sphalerite-type CdSe | Boltzmann equation in r2SCAN | fraction of the phonon thermal conductivity carried by interband tunneling at room temperature (r2SCAN BTE): 2.00 % | anisotropy factor κ_lat(max)/κ_lat(min) at room temperature from the BTE with the r2SCAN meta-GGA: 1.00 | smallest principal value of the lattice thermal conductivity tensor at room temperature from the Boltzmann transport equation with r²SCAN: 8.27 W/(m·K) | average phonon broadening relative to mode frequency at room temperature from the BTE with the r2SCAN functional: 2.80 % | avg. lattice thermal conductivity (LTC) at room temperature with the r2SCAN meta-GGA: 8.3 W/(m·K); vs observed: CdSe (hexagonal, P63mc): thermal conductivity = 0.09 W/(cm K)
In4Se3 in Pnnm | Boltzmann equation in r2SCAN+rVV10 | fraction of the phonon thermal conductivity carried by interband tunneling at room temperature (r2SCAN BTE): 16.34 % | anisotropy factor κ_lat(max)/κ_lat(min) at room temperature from the BTE with the r2SCAN meta-GGA: 2.13 | smallest principal value of the lattice thermal conductivity tensor at room temperature from the Boltzmann transport equation with r²SCAN: 0.56 W/(m·K) | average phonon broadening relative to mode frequency at room temperature from the BTE with the r2SCAN functional: 3.65 % | mean κ_lat at room temperature obtained by solving the phonon Boltzmann equation with r2SCAN force constants: 0.80 W/(m·K) | average κ_lat (r2SCAN+vdW, 300 K, grain size 20 nm): 0.454 W/(m·K); vs observed: thermal conductivity = 0.84 W/(m K) (polycrystal, 323 K, less the electrons' part, laser flash)
monoclinic ZnBe2Te3 in #9 | Boltzmann equation in r2SCAN | fraction of the phonon thermal conductivity carried by interband tunneling at room temperature (r2SCAN BTE): 0.58 % | anisotropy factor κ_lat(max)/κ_lat(min) at room temperature from the BTE with the r2SCAN meta-GGA: 1.16 | smallest principal value of the lattice thermal conductivity tensor at room temperature from the Boltzmann transport equation with r²SCAN: 16.06 W/(m·K) | average phonon broadening relative to mode frequency at room temperature from the BTE with the r2SCAN functional: 0.53 % | avg. lattice thermal conductivity (LTC) at room temperature with the r2SCAN meta-GGA: 17.47 W/(m·K)
monoclinic ScOF | Boltzmann equation in r2SCAN | fraction of the phonon thermal conductivity carried by interband tunneling at room temperature (r2SCAN BTE): 6.96 % | anisotropy factor κ_lat(max)/κ_lat(min) at room temperature from the BTE with the r2SCAN meta-GGA: 1.45 | smallest principal value of the lattice thermal conductivity tensor at room temperature from the Boltzmann transport equation with r²SCAN: 6.48 W/(m·K) | mean phonon Γ/ω (r2SCAN, 300 K): 1.9 % | avg. lattice thermal conductivity (LTC) at room temperature with the r2SCAN meta-GGA: 8.02 W/(m·K)